First-principles data

Formula, Symmetry, System, Theory, Remark, Result, lab value
antifluorite Mg2Ge, Fm-3m, -, PBEsol, -, incompressibility 53 GPa, "bulk modulus = 54.6 GPa (single crystal, from measured single-crystal elastic constants)"
TiMnTe8, "P422, no. 89", -, mTASK, -, DOS near E_F (about ±0.2 eV) 0.367 states/eV per atom; maximum spin magnetic moment on a single atom 4.379 μB, -
CsHBr2, "I4/mcm, no. 140", -, PBEsol, without LO-TO splitting, highest Γ-point phonon frequency 1006 1/cm, -
Li2MnZrSe4, "P2/m, no. 10", AFM stacking of FM (001) layers, HSE06, -, magnetization M 0.00 μB/atom, -
TiCo8, "I4/mmm, no. 139", uniaxial [001] strain of -2.4%, PBEsol+DMFT, -, largest long-lived d-shell local moment in the paramagnetic state 0.547 μB; maximum equal-time d-shell moment 1.609 μB; quasiparticle mass enhancement 1.867, -
Be3HgSe4, "P-43m, no. 215", -, LDA, -, CBM effective mass 0.15 m0, -
RbNaMoF6, "P312, no. 149", -, PBEsol+SOC, -, magnetization M 0.22 μB/atom, -
Ta3Sn, Pm-3n, -1% biaxial strain in the (110) plane, r²SCAN, -, density ρ 14.87 g/cm3; average nearest-neighbor distance 2.711 Å; shortest bond length from Sn to its first coordination sphere 2.943 Å; maximum distance from Sn to its first-shell neighbors 2.966 Å; strain perpendicular to the (110) plane 1.340 %, -
niobium(IV) sulfide, -, "2D sheet, +2% in-plane uniaxial strain perpendicular to the shortest lattice vector", PBEsol, without LO-TO splitting, highest Γ-point phonon frequency 400 1/cm, -
CdSn4Se5, "I4/m, no. 87", pressure: 3 GPa, LAK, -, volume per atom 27.3 Å³ per atom, -
Ti2Co3Al3, "P4mm, no. 99", -, GAM, -, volume per atom 13.2 Å³ per atom, -
RbK4CuAs2, "R-3m, no. 166", -, PBEsol, doubtful, ⟨ε_∞⟩ 6.507; static refractive index n(0) averaged over directions 2.551, -
InZrN2, R-3m, -, MACE-MPA-0 (machine-learned potential), -, total energy with respect to the P4/mmm-ordered phase 60.31 meV per atom, -
BaP, "P-6m2, no. 187", -, PBEsol, -, volume per atom 32.2 Å³ per atom, -
CoMn, "Pnma, no. 62", -, PBEsol, -, incompressibility 310 GPa, -
PtSe2O8, "C2/m, no. 12", same cell size and shape as PtS2O8, r2SCAN+rVV10, -, average nearest-neighbor distance 1.693 Å; average nearest-neighbor distance at the 4-coordinate Se site 1.680 Å, -
TiZr2S5Se, "Cm, no. 8", biaxially strained by -2.25% in the (001) plane, rev-vdW-DF2, -, onset of the high-absorption region (α ≥ 10/μm) 1.137 eV; reflectance R at λ = 589 nm 44.82 %; index of refraction at 589 nm 3.444; imaginary part of the refractive index at 589 nm 2.284; index of refraction at 193 nm 1.661; imaginary part of the refractive index at 193 nm 1.993, -
SnSiC2, "R3m, no. 160", same cell size and shape as GeSiC2, SCAN, -, DOS near E_F (about ±0.2 eV) 0.093 states/eV per atom, -
InB6N4P3, "Imm2, no. 44", -, HSE06, -, calculated smallest valence-to-conduction band gap at the same k-point 0.957 eV, -
A15 Nb3Au, -, -, r²SCAN, -, length of lattice vector a 5.217 Å; density ρ 11.12 g/cm3; average nearest-neighbor distance 2.686 Å, "a = 5.203 Å (A15, arc-melted, annealed 1 week at 1400 C)"
Ta4GaB, P4/mcc, -, HSE06, doubtful: it includes the strain energy of another functional's geometry, E_f -0.54 eV per atom, -
ZnAl2C, "R-3m, no. 166", -, HSE06, doubtful: it includes the strain energy of another functional's geometry, E_f 0.08 eV per atom, -
ferric fluoride, "Pm-3m, no. 221", up-up-down-down antiferromagnetic order, LDA (VWN), -, DOS near E_F (about ±0.4 eV) 0.410 states/eV per atom; maximum spin magnetic moment on a single atom 3.862 μB; energy relative to the FM-initialized state -28.93 meV per Fe atom, "FeF3 (pyrochlore, Fd-3m): ordered moment = 3.32 μB (for Fe, neutron diffraction)"
Ga2Al2NP3, Cm, -, HSE06, -, volume per atom 17.5 Å³ per atom, -